Computed values

When WTa$_{2}$N$_{3}$ (P3) is calculated with PBEsol, the volume is 11.1 A^3/atom.

When H$_{2}$CdF$_{4}$ (C2/m) is calculated with PBEsol, the volume is 10.6 A^3/atom.

We ran r2SCAN on HfAc$_{2}$N$_{2}$S$_{2}$ (I4/mmm) and found that its volume is 20.2 A^3/atom.

We ran PET-OMAD-S (machine-learned potential) on NbTaC$_{2}$ (P-6m2) and found that its volume is 10.9 A^3/atom.

When SnPb$_{4}$S$_{3}$Se$_{2}$ (I4/mmm) (under uniaxial strain of -1% in the [110] direction) is calculated with r2SCAN, the volume is 27.2 A^3/atom.

When Co$_{3}$ZrV$_{2}$ (P4/mmm) is calculated with MACE-MPA-0 (machine-learned potential), the volume is 13.3 A^3/atom.

When InAg$_{2}$SbSe$_{4}$ (I-4m2) (-0.5% (001) biaxial strain) is calculated with CHGNet 0.3.0 (machine-learned potential), the volume is 23.8 A^3/atom.

When pyrochlore potassium tantalate is calculated with MACE-MPA-0 (machine-learned potential), the volume is 15.2 A^3/atom. Experimentally, KTaO3 (Pm-3m) has a volume of 12.69 Å³/atom (298 K, diffraction).

We ran r2SCAN on AlCoRuZr (F-43m) and found that its volume is 14.5 A^3/atom.

We ran SevenNet-0 (machine-learned potential) on Cr3NbHf2N6 (P3m1) and found that its volume is 10.2 A^3/atom.

When stolzite (lead tungstate) (under uniaxial strain of -0.5% in the [001] direction) is calculated with PBEsol, the volume is 14.8 A^3/atom. In experiments on unstrained PbWO4 (I41/a), the volume is 14.91 Å³/atom (1 K, diffraction).

We ran r2SCAN on TiBaAs$_{2}$O$_{8}$ (P-3) and found that its volume is 14.4 A^3/atom.

When TaTiHf$_{2}$O$_{8}$ (C2/m) is calculated with PBEsol, the volume is 11.8 A^3/atom.

We ran PET-OMat-S (machine-learned potential) on Mn$_{4}$CaBaAs$_{4}$ (Pm) (remark: not the ground state) and found that its volume is 20.3 A^3/atom.

We ran PBEsol on Ag$_{2}$Sb$_{2}$MnSe$_{6}$ (C2/c) and found that its volume is 22.7 A^3/atom.

When TiPd2 (I4/mmm) is calculated with MACE-MPA-0 (machine-learned potential), the volume is 15.7 A^3/atom.

When Fe2AgGa3 (P4/mmm) (spins alternating (110) planes) is calculated with PBEsol, the volume is 13.2 A^3/atom.

We ran HSE06 on Zn$_{3}$Au$_{5}$PdMg$_{3}$ (Imm2) and found that its volume is 16.4 A^3/atom.

When Ba2RuHgN (P4/mmm) is calculated with HSE06, the volume is 25.8 A^3/atom.

We ran EAM (force field) on Cu$_{4}$TaMg (F-43m) (+0.75% (001) biaxial strain) and found that its volume is 14.5 A^3/atom.

We ran PBEsol on CrMoMn2Rh12 (I4/mmm) and found that its volume is 13.3 A^3/atom.

We ran r2SCAN on TaBiPb$_{2}$O$_{6}$ (P4/mmm) (under 2 GPa pressure) and found that its volume is 15.0 A^3/atom.

When CaCoNiGe2 (I-4m2) (-2% biaxial strain in the (001) plane) is calculated with LDA, the volume is 15.1 A^3/atom.

When CrBrI$_{2}$ (Ama2) is calculated with rVV10 (remark: not the ground state), the volume is 33.0 A^3/atom.

We ran r2SCAN+rVV10 on FeWV$_{6}$ (Amm2) (-0.5% (001) biaxial strain) and found that its volume is 12.9 A^3/atom.

We ran PBEsol on Au$_{6}$Ba$_{2}$SiGe (P4mm) (under 6 GPa pressure) and found that its volume is 20.9 A^3/atom.

When Sc$_{4}$CSeS$_{2}$ (P-1) (-1.2% (001) biaxial strain) is calculated with PET-OMat-S (machine-learned potential), the volume is 17.0 A^3/atom.

We ran LDA on SnSb$_{4}$Se$_{7}$ (P-3m1) and found that its volume is 25.2 A^3/atom.

When Co$_{2}$TiTa (Pmmm) (Pmmm ordering) is calculated with SevenNet-0 (machine-learned potential), the volume is 13.9 A^3/atom.

We ran PET-MAD-S 1.6 (machine-learned potential) on SnZnSSe (R3m) and found that its volume is 27.6 A^3/atom.

When Ga$_{2}$Au$_{2}$Ce (I4/mmm) is calculated with r2SCAN, the volume is 20.3 A^3/atom.

When CoIrZr (Imma) (-0.5% (010) biaxial strain) is calculated with PET-OMat-S (machine-learned potential), the volume is 15.3 A^3/atom.